DFT results

[optB86b-vdW] Cr3B4 in Immm, +1.5% biaxial strain in the (100) plane: average volume per atom = 8 Å³ per atom; vs lab value: unstrained Cr3B4 (Immm): volume = 8.20 Å³/atom (diffraction)
[PET-MAD-S 1.6 (machine-learned potential)] α-PbO2-type TiO2, +2% axial strain in the [010] direction: average volume per atom = 10 Å³ per atom; vs lab value: unstrained TiO2 (P42/mnm): volume = 10.40 Å³/atom (diffraction)
[MACE-MPA-0 (machine-learned potential)] BiSbSeTe2 in Imm2: average volume per atom = 32 Å³ per atom
[PBEsol] indium yttrium oxide (InYO3) in P3m1: average volume per atom = 13 Å³ per atom; vs lab value: InYO3 (P63cm): volume = 13.86 Å³/atom (diffraction)
[r²SCAN] strontium titanium oxide (SrTiO3) in P6_3/mmc, +2% axial strain in the [1-100] direction: average volume per atom = 12 Å³ per atom; vs lab value: unstrained SrTiO3 (Pm-3m): volume = 11.91 Å³/atom (diffraction)
[PET-OMat-S+D3(BJ) (machine-learned potential)] scandium indium nitride (Sc3InN4) in P-43m, (111) in-plane biaxial strain of +1%: average volume per atom = 15 Å³ per atom
[PET-MAD-S 1.6 (machine-learned potential)] barium titanium molybdenum oxide (Ba2TiMoO6) in P4/mmm, -2.4% axial strain in the [110] direction: average volume per atom = 13 Å³ per atom
[MACE-MPA-0 (machine-learned potential)] lead cadmium hydride (PbCdH4) in P4/mmm: average volume per atom = 13 Å³ per atom
[PET-OMat-S (machine-learned potential)] tantalum tungsten molybdenum nitride (Ta4WMo3N8) in C2/m: average volume per atom = 10 Å³ per atom
[PBEsol] B2 RuAl, -1.2% axial strain in the [110] direction: average volume per atom = 13 Å³ per atom; vs lab value: unstrained RuAl (Pm-3m): volume = 13.39 Å³/atom (diffraction)
[Stillinger-Weber (force field)] wurtzite CdS in P63mc, at 3 GPa: average volume per atom = 24 Å³ per atom; vs lab value: CdS (P63mc) at ambient pressure: volume = 25.12 Å³/atom (diffraction)
[optB88-vdW] sodium lithium oxide (NaLiO) in P6_3/mmc: average volume per atom = 11 Å³ per atom
[PBE] tungsten molybdenum oxide (WMoO6) in P2_1, -3% axial strain in the [010] direction: average volume per atom = 14 Å³ per atom
[PBEsol] Nb-W-Mo compound Nb2W2Mo in C2/m, (001) in-plane biaxial strain of -1%: average volume per atom = 16 Å³ per atom
[r²SCAN] titanium molybdenum nitride (TiMoN2) in P-3m1, (0001) in-plane biaxial strain of +0.5%: average volume per atom = 10 Å³ per atom
[PBE+D3(BJ)] Te in Pm-3m: average volume per atom = 31 Å³ per atom; vs lab value: Te (P3121): volume = 33.94 Å³/atom (diffraction)
[AM05] zinc-blende PbTe in F-43m: average volume per atom = 48 Å³ per atom; vs lab value: PbTe (Fm-3m): volume = 29.18 Å³/atom (diffraction)
[WC] rock-salt TiN in Fm-3m: average volume per atom = 9 Å³ per atom; vs lab value: volume = 9.49 Å³/atom (diffraction)
[SevenNet-0 (machine-learned potential)] Co4GePb in P-6m2: average volume per atom = 13 Å³ per atom
[r²SCAN] magnesium zinc tin oxide (MgZnSn4O10) in Amm2, (001) in-plane biaxial strain of -1%: average volume per atom = 13 Å³ per atom
[bond-order (force field)] cadmium zinc telluride (CdZn4Te5) in I-4m2, -0.5% axial strain in the [001] direction: average volume per atom = 29 Å³ per atom
[PET-MAD-S 1.6 (machine-learned potential)] Zn5S2Se2Te in R3m: average volume per atom = 23 Å³ per atom
[PBE] hafnium carbide (HfC) in P6_3/mmc, external pressure of 10 GPa: average volume per atom = 13 Å³ per atom
[PET-OMAD-S (machine-learned potential)] Sn3C2Ge in I-4m2, -0.75% axial strain in the [110] direction: average volume per atom = 19 Å³ per atom
[PBEsol] α-Li2O, external pressure of 4 GPa: average volume per atom = 8 Å³ per atom; vs lab value: Li2O (Fm-3m) at ambient pressure: volume = 8.23 Å³/atom (diffraction)
[MACE-MPA-0+D3(BJ) (machine-learned potential)] lanthanum lutetium sulfide (LaLuS3) in P2_1/m: average volume per atom = 25 Å³ per atom
[GFN1-xTB (tight binding)] W3NbS6Se2 in P3m1: average volume per atom = 17 Å³ per atom
[PET-OMAD-S (machine-learned potential)] Sn2SbBr in P-6m2: average volume per atom = 31 Å³ per atom
[PBEsol] Si4GeSn3 in P2, +2% axial strain in the [010] direction: average volume per atom = 25 Å³ per atom
[PBE] Hf2SnSiO8 in Cmm2, +1.5% biaxial strain in the (010) plane: average volume per atom = 12 Å³ per atom
[rigid-ion Morse (force field)] strontium zirconium titanium oxide (Sr2ZrTiO6) in I4/m, external pressure of 4 GPa: average volume per atom = 13 Å³ per atom
[PBE] lead magnesium molybdenum oxide (Pb2MgMoO6) in I4/m: average volume per atom = 13 Å³ per atom